compound & space group & method & volume per atom [A^3/atom] & measured \\
\hline
C15 CaAl2 & Fd-3m & HSE06+D3 & 20 & volume = 21.49 Å³/atom (diffraction) \\